PtTl2 (I4/mcm): calculated and measured properties

Lattice constant c: calculated: r2SCAN 5.619 Å; PBE 5.658 Å | measured: 5.565 Å (diffraction); 5.563 Å (CuAl2 type)
Volume: calculated: PBE 23.4 Å³/atom; PBEsol 21.81 Å³/atom; PET-OMat-S (machine-learned potential) 23.53 Å³/atom; LDA 21.26 Å³/atom; r²SCAN+rVV10 22.04 Å³/atom; r2SCAN 22.59 Å³/atom | measured: 21.58 Å³/atom (diffraction)